DFT (r2SCAN) run on BaCd2AuZn (space group #107) finished: average volume per atom = 25.2 A^3/atom
MACE-MPA-0 (machine-learned potential) run on Na3TaSe4 (space group #121) finished: heat of formation = -0.98 eV/atom
DFT (r2SCAN) run on HfAgGa2 (space group #123) finished: theoretical density = 10.31 g/cm3, average nearest-neighbor distance ⟨dNN⟩ = 2.867 Å, lattice constant a = 4.182 Å, lattice parameter c = 3.923 Å, average of the 12 shortest interatomic distances from the Hf site = 2.897 Å
DFT (r2SCAN) run on tetragonal HfO2, +4.5% uniaxial deformation along [001] finished: average volume per atom = 11.3 A^3/atom [experiment: unstrained HfO2 (P21/c): volume 11.53 Å³/atom (diffraction)]
PET-MAD-S 1.6 (machine-learned potential) run on Sc2S2Se (space group #71) (remark: without LO-TO splitting) finished: highest-frequency Γ mode without LO–TO splitting = 320 1/cm
DFT (r2SCAN) run on Na2GeN2 (space group I4/mmm), +1.5% biaxial strain in the (100) plane, other dimensions held (remark: without LO-TO splitting) finished: highest-frequency Γ mode without LO–TO splitting = 963 1/cm
DFT (PBEsol) run on PtPd2Ga (space group #123) finished: elastic modulus C13 = 182.2 GPa, elastic modulus C33 = 268.6 GPa, elastic modulus C44 = 91.67 GPa, ν (Hill average) = 0.360, longitudinal sound speed in the polycrystalline material = 4.638 km/s, vt (polycrystal) = 2.169 km/s
SCAN run on CaSnTe2 (space group #123) (remark: doubtful: the gap is so narrow that the bands may be inverted) finished: average electron effective mass = 0.08 m0
HSE06+D3 run on IrSF (space group #156), 4 GPa finished: average volume per atom = 14.5 A^3/atom
r2SCAN+SOC run on Y3Ag2 (space group #65) finished: density of states N(E) averaged over approximately EF ± 0.2 eV = 0.857 states/eV per atom
PET-OMat-S (machine-learned potential) run on RbLi2Sb (space group #160) finished: heat of formation = -0.54 eV/atom
DFT (r2SCAN) run on MgCd2HgS4 (space group #121), +1% equibiaxial strain in (001), other strain components zero finished: average nearest-neighbor distance ⟨dNN⟩ = 2.505 Å, smallest first-neighbour distance of mercury = 2.590 Å, longest Hg–X distance (X = first-shell neighbor) = 2.590 Å
TASK run on MnHgCl2 (space group #12) finished: magnetization M = 0.00 μ_B/atom
hybrid DFT (HSE06) run on Sc3PtGa5 (space group #189) finished: lowest Γ-point phonon frequency excluding acoustic modes (imaginary reported as negative) = 98.07 1/cm
DFT (PBEsol) run on In2Ga2AlP5 (space group #119), in the In2Ga2AlAs5 lattice finished: lowest Γ-point phonon frequency excluding acoustic modes (imaginary reported as negative) = 58.74 1/cm
hybrid DFT (HSE06) run on In3GaP3As (space group #8) finished: calculated band-gap energy = 1.15 eV
DFT (PBEsol) run on ordered CoSn0.25Ge1.75 (space group #215) finished: density of states N(E) averaged over approximately EF ± 0.4 eV = 0.534 states/eV per atom, highest Γ-point phonon frequency of the simulation cell = 259.9 1/cm, energy of mixing ΔE_mix (reference states: CoSn2 and CoGe2, both in space group Fm-3m) = 24.50 meV/atom
DFT-LDA run on tetradymite (Te2Bi2S) (space group R-3m) (remark: doubtful: the gap is so narrow that the bands may be crossed or inverted) finished: calculated lowest direct bandgap = 0.047 eV [experiment: band gap 0.22 eV (polycrystal, from the Seebeck coefficient against temperature)]
DFT (PBEsol) run on Pt5AlP (space group P4/mmm) finished: phonon-limited basal-plane resistivity at room temperature = 23.39 uOhm cm, c-axis resistivity due to electron-phonon scattering at room temperature = 14.87 uOhm cm, electron-phonon mass enhancement parameter λ = 0.145, electronic mean free path ℓ at room temperature = 22.77 nm
B3PW91 run on Sr2LaRuO6 (space group #2) (remark: not the ground state) finished: maximum local spin moment = 2.176 μB
r2SCAN+SOC run on BaCa2Mg (space group #123) finished: average volume per atom = 42.6 A^3/atom
DFT-LDA run on Ga4AlAs2Bi3 (space group #44) finished: heat of formation = -0.11 eV/atom
DFT (r2SCAN) run on CuGa3As2Te2 (space group #115) finished: orientationally averaged effective hole mass (harmonic average) = 0.112 m0
r2SCAN+D3(BJ) run on AlBAs2 (space group #115), under biaxial strain of -0.75% in the (001) plane finished: E_strain = 1.219 meV/atom, average in-plane normal stress (+ tensile, − compressive) = -1.456 GPa